{"compound": "CaZnOS", "space_group": "P63mc", "system": "on the r2SCAN structure", "method": "HSE", "calculated band gap [eV]": 4.04, "experiment": "band gap = 3.7 eV (experimental value quoted from Sambrook et al. 2007)"}
{"compound": "chalcopyrite AlAgTe2", "method": "GGA-PBE", "calculated band gap [eV]": 1.05, "experiment": "band gap = 2.27 eV (chalcopyrite, 300 K)"}